According to WC, cubic rhenium trioxide in Pm3̄m (+1% uniaxial strain along [111]) has a volume per atom of 13 Å³/atom. Experimentally, unstrained ReO3 (Pm-3m) has a volume of 13.02 Å³/atom (diffraction). At the PET-OMat-S (machine-learned potential) level, Mn₂NiSi in P4/mmm shows a volume per atom of 12 Å³/atom.